## hexagonal iron silicide FeSi in P6₃/mmc, wurtzite starting geometry
PBE results
remark: doubtful: it includes the strain energy of another functional's geometry
E_f: 0.28 eV per atom
experiment: FeSi (P213): formation enthalpy = -80.3 kJ/mol (298 K)

## hexagonal BN, ε_biax = -0.5% in the (0001) plane
optB88-vdW results
calculated bandgap energy: 3.69 eV
experiment: unstrained BN (h-BN, P63/mmc): band gap = 6.1 eV

## cubic YZn₂ intermetallic in Fd-3m
r2SCAN results
near-Fermi-level density of states (DOS, window half-width ≈ 0.2 eV): 0.582 states/eV per atom
G_VRH: 44.40 GPa
Hill Young's modulus EH: 111.5 GPa
second-order elastic constant C11: 126.5 GPa
second-order elastic constant C12: 50.67 GPa
second-order elastic constant C44: 49.36 GPa

## tetragonal tungsten oxide WO₃ in P-42₁m
PBEsol results
calculated direct band gap: 1.075 eV
experiment: WO3 (P21/c): smallest direct gap = 3.5 eV (direct optical gap, photoelectrochemical)

## rhombohedral BiAlO3 in R3c
PBEsol results
average volume per atom: 11.0 Å3/atom

## dyscrasite (Ag₃Sb) in Pmm2
optB88-vdW results
near-Fermi-level density of states (DOS, window half-width ≈ 0.2 eV): 0.309 states/eV per atom
⟨vF⟩: 8.988 10⁵ m/s

## hexagonal SrPd₅ intermetallic in P6/mmm
PBEsol results
mass density: 9.489 g/cm^3
⟨dNN⟩: 2.743 Å
a-axis length: 5.360 Å
c lattice constant: 4.359 Å
average of the 18 shortest interatomic distances from the Sr site: 3.334 Å
experiment: density = 9.266 g/cm³ (Cu5Ca type), a = 5.383, c = 4.392 Å (diffraction)

## orthorhombic cobalt nickel fluoride CoNiF₄ in Cmmm, ε_biax = +3.6% in the (001) plane
LDA (VWN)+U results
magnetic moment: 0.17 μB/atom

## trigonal lead germanide PbGe₇ in P3m1
PET-OMAD-S (machine-learned potential) results
E_f: 0.11 eV per atom

## orthorhombic MgSb₂Si in Pna2₁
PBEsol results
mass density: 4.084 g/cm^3
⟨dNN⟩: 2.629 Å
a-axis length: 7.470 Å
b-axis lattice constant: 8.958 Å
c lattice constant: 7.192 Å
average of the 4 shortest interatomic distances from the Sb site: 2.700 Å

## beta-N₄Si₃, uniaxial strain ∥ [11-20]: +1%
PBE results
calculated bandgap energy: 4.29 eV
experiment: unstrained N4Si3 (amorphous): band gap = 5.0 eV (298 K)

## orthorhombic In₂NPSr₄ in Amm2
PBE results
remark: doubtful: the average over energy may be far from the value at the Fermi level itself, and can even change the other way
near-Fermi-level density of states (DOS, window half-width ≈ 0.2 eV): 0.501 states/eV per atom

## orthorhombic barium lead zirconium oxide BaPbZr₂O₆ in Amm2
PBEsol results
average volume per atom: 14.6 Å3/atom

## trigonal yttrium indium gallium oxide YInGa₂O₆ in P-3m1, with the lattice vectors of ScInGa₂O₆
PBEsol results
⟨dNN⟩: 1.967 Å
average of the 6 shortest interatomic distances from the Y site: 2.195 Å

## δ1-MoN, ε_biax = +3% in the (0001) plane
PET-OMat-S (machine-learned potential) results
remark: without LO-TO splitting
highest-frequency Γ mode without LO–TO splitting: 390 cm-1

## AlB2-type B₂Ho, ε_biax = -2% in the (0001) plane
r2SCAN results
⟨vF⟩: 5.646 10⁵ m/s
maximum atom-resolved spin moment: 3.963 Bohr magnetons
E_strain: 12.48 meV atom⁻¹
mean biaxial stress (tension positive): -8.487 GPa